## VZrSiGe (Pmm2), at 10 GPa
PET-MAD-S 1.6 (machine-learned potential) results
V/N: 15.2 Å^3/atom

## In$_{2}$LaBO$_{6}$ (R32)
DFT-PBE results
electron effective mass: 0.39 mₑ

## In$_{2}$F (P$\bar{3}$m1)
SevenNet-0 (machine-learned potential) results
V/N: 23.8 Å^3/atom

## NiPtGe$_{2}$ (Pmn2$_{1}$), +3% uniaxial strain along [001]
SCAN results
remark: doubtful: it includes the strain energy of another functional's geometry
strain energy: 10.73 meV atom⁻¹

## Si7C3 (R3m)
revTPSS results
remark: doubtful: it includes the strain energy of another functional's geometry
enthalpy of formation: 0.13 eV atom⁻¹

## Cd$_{4}$S$_{2}$SeTe (R3m)
DFT-PBEsol results
V/N: 28.0 Å^3/atom

## Si$_{2}$SeCTe$_{5}$ (P3m1)
rev-vdW-DF2 results
crystal density: 5.896 g cm⁻³
mean nearest-neighbour (NN) spacing: 2.726 Å
cell length a: 3.943 Å
lattice parameter c: 16.43 Å

## InNaTe$_{2}$ (I4/mcm)
GW (G0W0 from PBE) results
calculated minimum direct band gap: 1.480 eV

## hydrophilite (calcium chloride)
HSE06@PBE results
calculated electronic band gap: 7.24 eV
experiment: band gap 10.5 eV (single crystal, XPS and quantum yield)

## SnSiS$_{2}$Se$_{2}$, two-dimensional crystal, +1.5% biaxial strain in its plane
DFT-PBEsol results
strain energy: 4.985 meV atom⁻¹
mean in-plane 2D stress (positive = tensile): 1.500 N/m

## W2MoSi6 (C222)
DFT-PBEsol results
lowest Γ-point phonon frequency excluding acoustic modes (imaginary reported as negative): 156.1 cm⁻¹

## YGe$_{2}$InTe$_{5}$ (P3m1)
rev-vdW-DF2 results
V/N: 30.1 Å^3/atom

## alpha-magnesium sulphate
HSE06@PBE results
calculated minimum direct band gap: 7.761 eV

## ZnTe (zinc telluride) (P6$_{4}$22)
DFT-PBEsol results
lowest Γ-point phonon frequency excluding acoustic modes (imaginary reported as negative): 52.82 cm⁻¹

## GaAlO$_{3}$ (R3c), +1.2% biaxial strain in the (0001) plane
DFT (r2SCAN) results
harmonic average of the effective mass of holes over crystal directions: 1.656 mₑ
strain energy: 4.431 meV atom⁻¹
mean in-plane normal stress in the tension-positive convention: 6.440 GPa

## RbCdF3 (Pm-3m)
LAK results
enthalpy of formation: -2.87 eV atom⁻¹

## GaScO$_{3}$ (Cm), -2.4% biaxial strain in the (010) plane
CHGNet 0.3.0 (machine-learned potential) results
strain energy: 10.08 meV atom⁻¹
mean in-plane normal stress in the tension-positive convention: -6.200 GPa

## Al$_{2}$InP$_{3}$ (Imm2)
PW91 results
calculated electronic band gap: 1.56 eV

## rock-salt rubidium hydride, +1.5% biaxial strain in the (001) plane, other dimensions held
DFT-PBEsol results
harmonic average of the effective mass of holes over crystal directions: 0.855 mₑ
strain energy: 0.650 meV atom⁻¹
mean in-plane normal stress in the tension-positive convention: 0.465 GPa

## In$_{3}$Ga$_{2}$ScN$_{6}$ (C2/m), +3% uniaxial strain along [001]
DFT (r2SCAN) results
harmonic average of the effective mass of holes over crystal directions: 0.628 mₑ
strain energy: 9.260 meV atom⁻¹
σ$_{uniaxial}$ (tensile > 0): 8.519 GPa

## SnSi$_{5}$C$_{6}$ (Pm)
GLLB-SC results
harmonic average of the effective mass of holes over crystal directions: 0.585 mₑ

## FeTaS4 (P-6m2), at 0.5 GPa
rev-vdW-DF2 results
cell length a: 3.241 Å
lattice parameter c: 11.56 Å
crystal density: 5.765 g cm⁻³
mean nearest-neighbour (NN) spacing: 2.374 Å
average Fe-site bond length (6 nearest neighbors): 2.289 Å

## O3-sodium cobalt oxide
WC results
calculated electronic band gap: 0.88 eV

## CaCdGe (P-62m)
DFT-PBE results
remark: doubtful
near-Fermi-level density of states (DOS, window half-width ≈ 0.2 eV): 0.106 states/eV per atom

## CuNaSe (P4/nmm), +2.4% uniaxial strain along [110], other dimensions held
PET-MAD-S 1.6 (machine-learned potential) results
remark: without LO-TO splitting
maximum zone-center phonon frequency (no LO-TO splitting): 184 cm⁻¹

## Re$_{2}$N$_{3}$F$_{3}$ (C2), -0.75% uniaxial strain along [001]
DFT-PBEsol results
cell length a: 8.529 Å
length of lattice vector b: 5.181 Å
lattice parameter c: 4.569 Å
crystal density: 7.778 g cm⁻³
mean nearest-neighbour (NN) spacing: 1.856 Å
distance from fluorine to the closest atom in its first coordination shell: 1.982 Å

## Al$_{4}$AgNi$_{3}$ (Cmmm)
PET-OMat-S (machine-learned potential) results
lowest Γ-point phonon frequency excluding acoustic modes (imaginary reported as negative): 97.91 cm⁻¹

## RuAl (Pm-3m), on the lattice of NiAl
PET-OMat-S (machine-learned potential) results
K$_{0}$: 328 GPa
experiment: unstrained RuAl (Pm-3m): bulk modulus 208 GPa (polycrystal, experimental column of Table 8)

## Al3PAs2 (P3m1)
DFT (r2SCAN) results
remark: without LO-TO splitting
maximum zone-center phonon frequency (no LO-TO splitting): 434 cm⁻¹

## PbCs$_{2}$GeCl$_{6}$ (Fm$\bar{3}$m)
hybrid DFT (HSE06) results
calculated minimum direct band gap: 1.901 eV

## WS$_{2}$ (tungsten disulphide), two-dimensional crystal, +0.5% biaxial strain in its plane
DFT-PBEsol results
electron affinity (EA): 3.86 eV

## ordered Cd$_{3}$Sb$_{1.5}$As$_{0.5}$ (R$\bar{3}$m)
MACE-MPA-0 (machine-learned potential) results
V/N: 30.7 Å^3/atom